{"compound": "In", "space_group": "R-3m", "method": "DFT (PBE)", "volume [Å³ per atom]": 27.7, "observed": "In (I4/mmm): volume 25.49 Å³/atom (diffraction)"}
{"compound": "B3 AlAs", "method": "MACE-MPA-0 (machine-learned potential)", "volume [Å³ per atom]": 23.4, "observed": "volume 22.67 Å³/atom (diffraction)"}